First-principles data

At the DFT-PBE level, wurtzite TeZn [No. 186] shows a lowest Γ-point phonon frequency excluding acoustic modes (imaginary reported as negative) of 42.56 cm-1.
At the DFT-r2SCAN level, ordered Si₀.₅Ge₀.₂₅Sn₀.₂₅ [No. 156] (-1.5% biaxial strain parallel to (0001)) shows a DOS within ~0.2 eV of E_F of 0.211 states/eV per atom, a strain energy of 4.252 meV atom⁻¹ and an average of the two in-plane principal stresses (tension taken as positive) of -1.940 GPa.
According to DFT-r2SCAN, wurtzite CuI (remark: without LO-TO splitting) has a maximum zone-center phonon frequency (no LO-TO splitting) of 145 cm-1. As measured, CuI (F-43m) has a highest zone-centre phonon of 126 cm⁻¹ (300 K, inelastic neutron scattering).
According to PW91, HfSiO4 [Cmmm] has a harmonic mean of the directional hole effective masses of 1.741 m0.
According to DFT-PBE, Co₃Ru₄ [No. 146] (under an applied pressure of 10 GPa) has a cell volume per atom of 12 Å^3/atom.
According to DFT-PBE, CdCu₂PbTe₄ [No. 121] has a formation energy from the elements of -0.2 eV/atom.
At the DFT-r2SCAN level, Co₂IrNi [No. 123] shows a magnetic moment per atom of 1.4 μ_B/atom.
At the RPBE+SOC level, a 2D slab of HfO₂ shows an ionisation energy of 7.8 eV.
At the PET-OMAD-S+D3(BJ) (machine-learned potential) level, GaHg₄O₈V [No. 22] shows a B_0 of 76 GPa.
At the rSCAN level, Se₄SnW [No. 10] (remark: doubtful: it includes the strain energy of another functional's geometry) shows a formation energy from the elements of -0.3 eV/atom.
According to DFT-PBEsol, Ba₂F₂Fe₂OS₂ [No. 139] has a cell volume per atom of 17 Å^3/atom. Experiment gives it a volume of 18.03 Å³/atom (diffraction).
At the vdW-DF-cx level, Bi₂CoFeO₆ [No. 146] shows a magnetic moment per atom of 0.5 μ_B/atom.